GGA-PBEsol gives the Ag-Au compound Ag3Au5 (space group I4/mmm, tetragonal) (under biaxial strain of +2% in the (110) plane) a calculated band gap of 0.00 eV.
GGA-PBEsol gives the Ti-Pt compound Ti3Pt (space group Pm-3n, cubic) a density of states within about 0.2 eV of the Fermi level of 1.243 states/eV per atom.
DFT-LDA gives the scandium gallium nitride ScGaN2 (space group R-3m, rhombohedral) a lowest optical phonon at the zone centre (negative if imaginary) of 140.5 cm⁻¹ and a mean electronic relative permittivity of 8.897.
rev-vdW-DF2 predicts that WSeS (space group P-3m1, trigonal) has a calculated band gap of 0.80 eV. Measurements on WSeS (P3m1) find an optical gap of 1.9 eV (film, 1 layer, 0 K, photoluminescence).